[DD-RSH-CAM] SrNiSeO₆ (space group P312), on the lattice of SrNiTeO6: calculated minimum vertical band gap = 3.813 eV
[DD-RSH-CAM] GaAsAl₄N₂P₄ (space group Cm): calculated minimum vertical band gap = 2.101 eV
[hybrid DFT (HSE06)] Zn3Hg2S4Te (space group Imm2): calculated minimum vertical band gap = 0.852 eV
[DFT (LDA)] Ga₂Al₃P₅ (space group R3m): calculated minimum vertical band gap = 1.787 eV
[HSE06@PBE] Sr₃Ta₂O₈ (space group R3̄m), -2% uniaxial strain along [1-100] (remark: doubtful: the cells may differ in a second way, such as a distortion that only some of them made, so their differences needn't come from the stated change): calculated minimum vertical band gap = 5.746 eV
[DFT (LDA)] neon (space group Fm3̄m): calculated minimum vertical band gap = 11.96 eV [lab value: Ne (Fm-3m): band gap = 21.58 eV (at an unstated temperature, by optical transmission, on a film)]
[PBEsol+D3] tellurium (space group R3̄), at 1 GPa: calculated minimum vertical band gap = 0.548 eV [lab value: Te (P3121) at ambient pressure: band gap = 0.33 eV (298 K)]
[HSE06+D3(BJ)] C₂H₄N₂S₂ (space group P2₁/c), at 4 GPa: calculated minimum vertical band gap = 3.228 eV
[TPSS] Ca3Mg6Sb2PAs3 (space group P31m): calculated minimum vertical band gap = 1.611 eV
[hybrid DFT (HSE06)] Ag₂AlGaGeO₆ (space group C2): calculated minimum vertical band gap = 2.812 eV, median optical transition energy E_med = 9.930 eV
[SCAN0] Rb₃Cs₃Cd₆AsP₅ (space group P31m): calculated minimum vertical band gap = 1.597 eV
[B1WC] Bi2Sb2STe5 (space group P2/m), +0.5% biaxial strain in the (001) plane: calculated minimum vertical band gap = 0.586 eV
[hybrid DFT (HSE06)] MgBe₄SSe₄ (space group R3m): calculated minimum vertical band gap = 3.876 eV
[hybrid DFT (HSE06)] InGaAl4As4P2 (space group Cm): calculated minimum vertical band gap = 2.055 eV, median optical transition energy E_med = 5.244 eV
[PBE0] ZnIn₃AsSe₄ (space group P1): calculated minimum vertical band gap = 2.332 eV
[hybrid DFT (HSE06)] Cs₆AgAuO₂ (space group P6̄m2): calculated minimum vertical band gap = 2.299 eV
[r²SCANh] alpha-SnSe (space group Pnma), +1.5% uniaxial strain along [001], other dimensions held: calculated minimum vertical band gap = 1.632 eV [lab value: unstrained SnSe (orthorhombic (GeS-type, Pnma)): smallest direct gap = 1.07 eV (single crystal, 20 K, photoreflectance)]
[r²SCAN+D3(BJ)] C₂₆H₈I₂F₁₄N₂O₄ (space group P1̄): calculated minimum vertical band gap = 1.857 eV
[HSE06+D3] beta-GaS (space group P63/mmc), +0.75% uniaxial strain along [11-20]: calculated minimum vertical band gap = 2.736 eV, hole conductivity effective mass (directional harmonic mean) = 0.542 m0, E_strained − E_unstrained = 0.403 meV per atom, σ (uniaxial, tension positive) = 0.825 GPa [lab value: unstrained GaS (P63/mmc): smallest direct gap = 2.92 eV (modulated reflectance at room temperature)]
[TPSSh] CsAlSe₂ (space group Immm), at 8 GPa: calculated minimum vertical band gap = 3.640 eV, median optical transition energy E_med = 7.300 eV
[hybrid DFT (HSE06)] Cu₂SiSe₂S (space group Cmc2₁): calculated minimum vertical band gap = 2.227 eV, hole conductivity effective mass (directional harmonic mean) = 0.660 m0
[DFT (PBEsol)] Ca₃GeSe₄ (space group P4/mmm): calculated minimum vertical band gap = 0.875 eV
[DFT (r2SCAN)] Ge2Si3 (space group Imma): calculated minimum vertical band gap = 0.596 eV
[DFT (LDA)] Cd₃Hg₅O₈ (space group P1), at 2 GPa: calculated minimum vertical band gap = 0.575 eV
[hybrid DFT (HSE06)] Sr4Sn3O10 (space group I4/mmm): calculated minimum vertical band gap = 4.130 eV
[MN12-SX] Al₆Si₅ (space group R3̄c), +1% uniaxial strain along [0001]: calculated minimum vertical band gap = 1.296 eV, hole conductivity effective mass (directional harmonic mean) = 0.394 m0
[hybrid DFT (HSE06)] Pb₄Zn₄S₇Se (space group P3m1) (remark: doubtful: the gap is so narrow that the bands may be crossed or inverted): calculated minimum vertical band gap = 1.031 eV
[GW (G₀W₀@HSE06)] ScPbIO6 (space group P312), on the lattice of GaPbIO6: calculated minimum vertical band gap = 4.759 eV
[hybrid DFT (HSE06)] Ge₂ZrSnO₆ (space group Pm): calculated minimum vertical band gap = 3.933 eV
[LDA (VWN)] Mo₂S₃Te, ultrathin sheet: calculated minimum vertical band gap = 1.444 eV
[HSE06+D3] SnBiSe₃ (space group R3̄), +1.6% biaxial strain in the (0001) plane, other dimensions held: calculated minimum vertical band gap = 0.585 eV, E_strained − E_unstrained = 4.059 meV per atom, average in-plane stress (σxx + σyy)/2 (tensile > 0) = 1.376 GPa
[hybrid DFT (HSE06)] Cs₂Zn₂SbP (space group P6̄m2): calculated minimum vertical band gap = 0.423 eV, median optical transition energy E_med = 4.007 eV